DFT results

At the rVV10 level, Sn3ZnCs2Se8 (P2_12_12_1) shows a formation energy of -0.66 eV per atom. At the LAK level, Bi4Pb7Se13 (C2/m) shows a formation energy of -0.55 eV per atom. Experiment gives TiCoO3 (R-3) a formation enthalpy of -1207.5 kJ/mol (trigonal, 298 K). At the BEEF-vdW, with its ensemble's spread level, ilmenite-type TiCoO3 shows a formation energy of -2.12 eV per atom. Measurements on GeI2 (P-3m1) find a formation enthalpy of -88.002 kJ/mol (298 K). At the B3LYP level, CdI2-type GeI2 (P-3m1) (remark: it relaxed far from the starting structure) shows a formation energy of -0.35 eV per atom. In experiments on V5Si3 (I4/mcm), the formation enthalpy is -472 kJ/mol (powder, calorimetry). At the r²SCAN+D3 level, W5Si3-type V5Si3 shows a formation energy of -0.66 eV per atom. According to r²SCAN+D3, YNiGe3 (Cmmm) has a formation energy of -0.64 eV per atom. At the DFT-HSE06 level, Sn3Hf5 (P6_3/mcm) shows a formation energy of -0.45 eV per atom. Experimentally, Mg2Cu (Fddd) has a formation enthalpy of -6.95 kcal/mol (298 K). According to HSEsol, Mg2Cu (Fddd) has a formation energy of -0.10 eV per atom. At the DFT-HSE06 level, LaB4 (P4/mbm) shows a formation energy of -0.61 eV per atom. According to DFT-r2SCAN, YbKSiS4 (P2_1) has a formation energy of -1.50 eV per atom. In the lab, Na2SO3 (P-3) shows a formation enthalpy of -1100.8 kJ/mol (298 K). According to revPBE+D3, Na2SO3 (P-3) has a formation energy of -1.72 eV per atom. Experimentally, HfC (Fm-3m) has a formation enthalpy of -230.3 kJ/mol, or -1.193 eV/atom (B1, 298 K). According to revTPSS, rocksalt HfC has a formation energy of -1.07 eV per atom. Measurements on HfB2 (P6/mmm) find a formation enthalpy of -1.161 eV/atom (298 K). At the PET-OMATPES (a learned potential that was trained on r²SCAN), at its own relaxed structure and not DFT's level, AlB2-type HfB2 (P6/mmm) shows a formation energy of -1.08 eV per atom. At the rVV10 level, half-Heusler NiDySb shows a formation energy of -0.84 eV per atom. Measurements on PbO (P4/nmm) find a formation enthalpy of -219 kJ/mol, or -1.135 eV/atom (litharge (red), 298.15 K). At the DFT-PBEsol level, PbO (P4/nmm) shows a formation energy of -1.11 eV per atom. As measured, ErPO4 (I41/amd) has a formation enthalpy of -1985 kJ/mol (powder, 298 K, oxide-melt drop solution calorimetry). According to PBE+D3, ErPO4 (I41/amd) has a formation energy of -3.10 eV per atom. According to revTPSS, Ca5(BO3)3F (Cm) has a formation energy of -3.01 eV per atom. According to MS2, In4P6S18 (P2_1/c) has a formation energy of -0.42 eV per atom. According to MS2, spinel Rh2CuS4 has a formation energy of -0.50 eV per atom. At the r²SCAN, corrected for spin-orbit coupling level, double perovskite WCaSr2O6 (P2_1/c) shows a formation energy of -3.05 eV per atom. Experimentally, CsF (Fm-3m) has a formation enthalpy of -565.3 kJ/mol (NaCl type, 298 K). At the vdW-DF2 level, rocksalt CsF (Fm-3m) shows a formation energy of -2.93 eV per atom. Experiment gives Fe2NiO4 (Fd-3m) a formation enthalpy of -1.6007 eV/atom. At the r²SCAN+rVV10 level, inverse spinel Fe2NiO4 (Imma) shows a formation energy of -1.62 eV per atom. According to MS2, CrC6O6 (Pnma) has a formation energy of -0.72 eV per atom. As measured, KN3 (I4/mcm) has a formation enthalpy of -0.33 kcal/mol. At the DFT-r2SCAN level, tetragonal KN3 shows a formation energy of -0.19 eV per atom. According to LAK, CaPtO3 (Cmcm) has a formation energy of -1.84 eV per atom. As measured, AuSc (Pm-3m) has a formation enthalpy of -152 kJ/mol. At the PBE0 level, B2 AuSc shows a formation energy of -0.81 eV per atom. As measured, PbCl2 (Pnma) has a formation enthalpy of -359.6 kJ/mol (PbCl2 structure). According to r²SCAN-L, cotunnite (PbCl2) (Pnma) has a formation energy of -1.39 eV per atom. According to optB88-vdW, zircon-type ScPO4 has a formation energy of -3.11 eV per atom. In experiments on ThSi (Pnma), the formation enthalpy is -128 kJ/mol (orthorhombic, 298 K). At the LAK level, ThSi (Pnma) shows a formation energy of -0.71 eV per atom. According to r²SCAN+D4, Pb2V3O18Se5 (Pnma) has a formation energy of -1.53 eV per atom. In experiments on MnAl2O4 (Fd-3m), the formation enthalpy is -2104.6 kJ/mol, or -3.116 eV/atom (298 K). At the DFT-r2SCAN level, MnAl2O4 spinel (Fd-3m) shows a formation energy of -2.93 eV per atom. At the DFT-PBEsol level, In2Na2SiS6 (Cc) shows a formation energy of -0.85 eV per atom.